First-principles data

r2SCAN predicts that PdNiSb (space group F-43m) (on the lattice of AuNiSb) has an average nearest-neighbor distance ⟨dNN⟩ of 2.612 angstrom and an average distance from the Pd site to its 4 nearest neighbors of 2.612 angstrom. Experimentally, LaAgOS (P4/nmm) has a volume of 18.74 Å³/atom (diffraction). PET-OMAD-S (machine-learned potential) gives LaAgOS (lanthanum silver oxysulfide) (space group P4/nmm) an average volume per atom of 18.4 Å^3/atom.